crystal	space group	case	measured	method	remark	result
hcp Cd	-	P = 6 GPa	Cd (P63/mmc) at ambient pressure: volume = 21.59 Å³/atom (diffraction)	SOGGA	doubtful: the k-mesh, or the interpolation on it, may be too coarse	cell volume per atom 18.9 Å^3/atom
Sr3Ti2SnO9	P-3m1	-	-	r²SCAN	-	lattice constant a 5.596 Å; c 6.862 Å; ρ<sub>calc</sub> 5.544 g cm⁻³; mean nearest-neighbour distance 2.119 Å
Pb<sub>3</sub>ZrSr<sub>4</sub>O<sub>12</sub>	P-1, triclinic	under biaxial strain of +0.8% in the (010) plane	-	GGA-PBEsol	without LO-TO splitting	maximum zone-center phonon frequency (no LO-TO splitting) 668 cm^-1
MoSi2-type Ti2Pd	I4/mmm	-2.25% uniaxial strain along [100]	-	LDA	-	computed VBM–CBM gap 0.00 eV